Calculated properties

At the PET-OMAD-S (machine-learned potential) level, SrAuCuSi2 (I-4m2) shows a shear modulus (Hill average) of 51.94 GPa, a Young's modulus (Hill average) of 130.9 GPa, an elastic constant C11 of 159.3 GPa, an elastic constant C12 of 36.08 GPa, an elastic constant C13 of 66.41 GPa and an elastic constant C33 of 169.3 GPa.
According to DFT (r2SCAN), BaSrSi (No. 62) has a shear modulus (Hill average) of 16.81 GPa, a Young's modulus (Hill average) of 42.33 GPa, a Poisson's ratio (Hill average) of 0.259, a longitudinal speed of sound in a polycrystal of 3.654 km/s, a transverse speed of sound in a polycrystal of 2.083 km/s and an elastic Debye temperature of 208.4 K.
At the DFT (PBEsol) level, Ba4AsBr5 (No. 71) shows a shear modulus (Hill average) of 11.40 GPa, a Young's modulus (Hill average) of 29.27 GPa, a Poisson's ratio (Hill average) of 0.284, a longitudinal speed of sound in a polycrystal of 2.939 km/s and a transverse speed of sound in a polycrystal of 1.613 km/s.
According to PET-OMat-S (machine-learned potential), Ba3Ni2RuIr3As6 (No. 22) has a shear modulus (Hill average) of 29.06 GPa, a Young's modulus (Hill average) of 76.58 GPa, a highest zone-centre vibration of the computed cell of 250.1 cm⁻¹, an energy of mixing from BaRuIrAs2 and BaNiIrAs2 in the I-4m2 structure of -3.553 meV/atom, a Poisson's ratio (Hill average) of 0.317 and a longitudinal speed of sound in a polycrystal of 3.567 km/s.
At the MACE-MPA-0 (machine-learned potential) level, W5TaMo3 (No. 44) shows a shear modulus (Hill average) of 136.0 GPa, a Young's modulus (Hill average) of 360.3 GPa, a highest zone-centre vibration of the computed cell of 245.1 cm⁻¹, an energy of mixing from W5Mo4 and W5Ta4 in the I4/mmm structure of -39.83 meV/atom, a Poisson's ratio (Hill average) of 0.325 and a longitudinal speed of sound in a polycrystal of 5.752 km/s.
At the DFT (PBEsol) level, CdHg3ZnSe5 (No. 44) shows a shear modulus (Hill average) of 16.30 GPa, a Young's modulus (Hill average) of 44.42 GPa, a Poisson's ratio (Hill average) of 0.363, a longitudinal speed of sound in a polycrystal of 3.253 km/s, a transverse speed of sound in a polycrystal of 1.510 km/s and an elastic Debye temperature of 168.2 K.
At the SevenNet-l3i5 (machine-learned potential) level, La2Rh2Au (No. 127) shows a shear modulus (Hill average) of 15.48 GPa, a Young's modulus (Hill average) of 43.82 GPa, an elastic constant C11 of 107.0 GPa, an elastic constant C12 of 80.75 GPa, an elastic constant C13 of 72.77 GPa and an elastic constant C33 of 112.8 GPa.
At the EAM (force field) level, Ti2Fe3Pt4 (No. 12) shows a shear modulus (Hill average) of 55.95 GPa, a Young's modulus (Hill average) of 154.2 GPa, a Poisson's ratio (Hill average) of 0.378, a longitudinal speed of sound in a polycrystal of 4.547 km/s, a transverse speed of sound in a polycrystal of 2.013 km/s and an elastic Debye temperature of 281.0 K.
According to MACE-MPA-0+D3(BJ) (machine-learned potential), InAl4P2As3 (No. 44) has a shear modulus (Hill average) of 35.21 GPa, a Young's modulus (Hill average) of 93.02 GPa, a Poisson's ratio (Hill average) of 0.321, a Vickers hardness (empirical estimate) of 5.316 GPa, a longitudinal speed of sound in a polycrystal of 5.981 km/s and a transverse speed of sound in a polycrystal of 3.070 km/s.
According to PET-OMAD-S (machine-learned potential), SrYPb6 (No. 225) has a shear modulus (Hill average) of 17.10 GPa, a Young's modulus (Hill average) of 45.59 GPa, a highest zone-centre vibration of the computed cell of 129.9 cm⁻¹, an energy of mixing from YPb3 and SrPb3 in the Pm-3m structure of -4.261 meV/atom, a Poisson's ratio (Hill average) of 0.333 and a longitudinal speed of sound in a polycrystal of 2.591 km/s.
According to MACE-MPA-0 (machine-learned potential), GdY3C8 (Immm) has a shear modulus (Hill average) of 39.70 GPa, a Young's modulus (Hill average) of 106.4 GPa, a highest zone-centre vibration of the computed cell of 1649 cm⁻¹, an energy of mixing from YC2 and GdC2 in the I4/mmm structure of 2.115 meV/atom, a Poisson's ratio (Hill average) of 0.340 and a longitudinal speed of sound in a polycrystal of 5.671 km/s.
According to MACE-MPA-0 (machine-learned potential), YAuO (No. 129) has a shear modulus (Hill average) of 39.42 GPa, a Young's modulus (Hill average) of 104.0 GPa, an elastic constant C11 of 162.7 GPa, an elastic constant C12 of 60.09 GPa, an elastic constant C13 of 74.53 GPa and an elastic constant C33 of 125.6 GPa.
At the DFT (PBEsol) level, wurtzite mercury(II) selenide shows a shear modulus (Hill average) of 13.83 GPa, a Young's modulus (Hill average) of 38.03 GPa, an elastic constant C11 of 70.70 GPa, an elastic constant C12 of 45.26 GPa, an elastic constant C13 of 36.18 GPa and an elastic constant C33 of 81.53 GPa. Experimentally, HgSe (F-43m) has a shear modulus of 14.8 GPa (isotropic average of measured elastic constants).
According to PET-OMAD-S (machine-learned potential), Y8C2Se3S (C2/m) has a shear modulus (Hill average) of 38.87 GPa, a Young's modulus (Hill average) of 97.81 GPa, a highest zone-centre vibration of the computed cell of 430.7 cm⁻¹, an energy of mixing from Y4CS2 and Y4CSe2 in the Cmmm structure of 3.483 meV/atom, a Poisson's ratio (Hill average) of 0.258 and a longitudinal speed of sound in a polycrystal of 4.877 km/s.
At the DFT (PBEsol) level, Ba3P2O2Se6 (No. 164) shows a shear modulus (Hill average) of 11.79 GPa, a Young's modulus (Hill average) of 31.48 GPa, an elastic constant C11 of 37.14 GPa, an elastic constant C12 of 25.66 GPa, an elastic constant C13 of 20.96 GPa and an elastic constant C33 of 91.78 GPa.
According to PET-OMat-S (machine-learned potential), Ir2Zn2B (No. 127) has a shear modulus (Hill average) of 66.68 GPa, a Young's modulus (Hill average) of 178.9 GPa, an elastic constant C11 of 315.9 GPa, an elastic constant C12 of 202.6 GPa, an elastic constant C13 of 108.2 GPa and an elastic constant C33 of 261.9 GPa.
According to MACE-MPA-0 (machine-learned potential), Sn3Si5Ge8 (No. 160) has a shear modulus (Hill average) of 28.57 GPa, a Young's modulus (Hill average) of 74.63 GPa, an elastic constant C11 of 103.8 GPa, an elastic constant C12 of 44.06 GPa, an elastic constant C13 of 42.05 GPa and an elastic constant C33 of 113.8 GPa.
According to PET-OMat-S (machine-learned potential), Ti4VGa3 (No. 140) has a shear modulus (Hill average) of 57.12 GPa, a Young's modulus (Hill average) of 147.9 GPa, an elastic constant C11 of 223.0 GPa, an elastic constant C12 of 78.66 GPa, an elastic constant C13 of 74.43 GPa and an elastic constant C33 of 184.4 GPa.
At the EAM (force field) level, AgCu8 (No. 148) shows a shear modulus (Hill average) of 44.31 GPa, a Young's modulus (Hill average) of 120.5 GPa, an elastic constant C11 of 218.3 GPa, an elastic constant C12 of 112.9 GPa, an elastic constant C13 of 95.79 GPa and an elastic constant C33 of 238.8 GPa.
At the SevenNet-l3i5 (machine-learned potential) level, V4Co4SiGe3 (No. 215) shows a shear modulus (Hill average) of 29.56 GPa, a Young's modulus (Hill average) of 84.10 GPa, a highest zone-centre vibration of the computed cell of 334.0 cm⁻¹, an energy of mixing from VCoSi and VCoGe in the F-43m structure of 2.237 meV/atom, a Poisson's ratio (Hill average) of 0.423 and a longitudinal speed of sound in a polycrystal of 5.702 km/s.
According to rigid-ion Morse (force field), calcium metastannate (CaSnO3) (No. 63) has a shear modulus (Hill average) of 78.45 GPa, a Young's modulus (Hill average) of 200.6 GPa, a Poisson's ratio (Hill average) of 0.278, a longitudinal speed of sound in a polycrystal of 6.725 km/s, a transverse speed of sound in a polycrystal of 3.727 km/s and an elastic Debye temperature of 537.5 K. In experiments on CaSnO3 (Pnma), the shear modulus is 89.3 GPa (powder, ultrasonic interferometry). In experiments on CaSnO3 (orthorhombic, Pnma), the longitudinal speed of sound is 6.97 km/s (polycrystal) and the transverse speed of sound is 4.02 km/s (polycrystal).
At the MACE-MPA-0 (machine-learned potential) level, Mg2CoIrSn2 (No. 115) shows a shear modulus (Hill average) of 20.15 GPa, a Young's modulus (Hill average) of 55.46 GPa, an energy of mixing from MgCoSn and MgIrSn in the P4/nmm structure of 2.887 meV/atom and a Poisson's ratio (Hill average) of 0.376.
According to PET-OMat-S (machine-learned potential), Y6Ru8BiSb (No. 10) has a shear modulus (Hill average) of 54.92 GPa, a Young's modulus (Hill average) of 143.6 GPa, a highest zone-centre vibration of the computed cell of 221.5 cm⁻¹, an energy of mixing from Y3Ru4Sb and Y3Ru4Bi in the R-3m structure of 0.042 meV/atom, a Poisson's ratio (Hill average) of 0.307 and a longitudinal speed of sound in a polycrystal of 4.650 km/s.
At the PET-OMat-S (machine-learned potential) level, Ba2MgBi2 (Ibam) shows a shear modulus (Hill average) of 12.90 GPa, a Young's modulus (Hill average) of 33.31 GPa, a Poisson's ratio (Hill average) of 0.291, a longitudinal speed of sound in a polycrystal of 2.733 km/s, a transverse speed of sound in a polycrystal of 1.483 km/s and an elastic Debye temperature of 143.3 K.